{"formula": "Ba2Bi2O2S3", "sg": "C2/m", "case": "-0.75% biaxial strain in the (100) plane", "xc": "DFT (PBEsol)", "computed smallest direct gap [eV]": 1.660}
{"formula": "Ni5Au", "sg": "P4/mmm", "xc": "PET-OMat-S (machine-learned potential)", "lowest optical phonon at the zone centre (negative if imaginary) [cm⁻¹]": 74.76}
{"formula": "MgLaNi₂P₂", "sg": "P3̄m1", "case": "-1% (112̄0) biaxial strain", "xc": "MACE-MPA-0 (machine-learned potential)", "volume [Å³ per atom]": 16}
{"formula": "Mn3GaN", "sg": "P4/mmm", "xc": "r2SCAN meta-GGA", "remark": "not the ground state", "volume [Å³ per atom]": 13, "experiment": "Mn3GaN (Pm-3m): volume 11.85 Å³/atom (diffraction)"}
{"formula": "rhombohedral selenium", "sg": "R3̄", "xc": "HSE06+D3", "lattice constant a [Å]": 11.29, "lattice constant c [Å]": 4.833, "density [g/cm³]": 4.424, "mean distance to the nearest neighbour [Å]": 2.344, "shortest distance from Se to its first shell of neighbours [Å]": 2.344, "longest distance from Se to its first shell of neighbours [Å]": 2.344, "experiment": "a = 11.362, c = 4.429 Å (diffraction), density 4.71 g/cm³ (rhombohedral Se6)"}
{"formula": "ordered InSe₀.₂₅S₀.₇₅", "sg": "Cm", "case": "+1% (100) biaxial strain", "xc": "r2SCAN+D3(BJ)", "lattice constant a [Å]": 16.52, "lattice constant b [Å]": 3.955, "lattice constant c [Å]": 6.844, "density [g/cm³]": 4.756, "mean distance to the nearest neighbour [Å]": 2.548, "shortest distance from S to its first shell of neighbours [Å]": 2.528}
{"formula": "YNi₃Si₂", "sg": "Cmmm", "xc": "HISS", "computed band gap [eV]": 0.0}
{"formula": "TiSn2O6", "sg": "P-31m", "xc": "DFT (PBEsol)", "volume [Å³ per atom]": 11}
{"formula": "ordered Mg₀.₇₅Cd₀.₂₅S", "sg": "P4̄3m", "xc": "r2SCAN meta-GGA", "density [g/cm³]": 2.791, "mean distance to the nearest neighbour [Å]": 2.464, "lattice constant a [Å]": 5.714, "mean distance from S to its 4 nearest neighbours [Å]": 2.475}
{"formula": "Ir3NiSi2", "sg": "P-4m2", "xc": "r2SCAN meta-GGA", "lattice constant a [Å]": 3.914, "lattice constant c [Å]": 5.551, "density [g/cm³]": 13.50, "mean distance to the nearest neighbour [Å]": 2.398}
{"formula": "SrLu2Se4", "sg": "Fd-3m", "xc": "r2SCAN meta-GGA", "density [g/cm³]": 5.772, "mean distance to the nearest neighbour [Å]": 2.845, "lattice constant a [Å]": 12.01, "mean distance from the Se site to its 4 nearest neighbours [Å]": 2.854, "experiment": "SrLu2Se4 (CaFe2O4 type, Pnma): density 6.74 g/cm³ (X-ray density)"}
{"formula": "AuIrS₂", "sg": "R3̄m", "case": "cell parameters taken from AgIrS₂", "xc": "TPSS", "computed band gap [eV]": 1.0}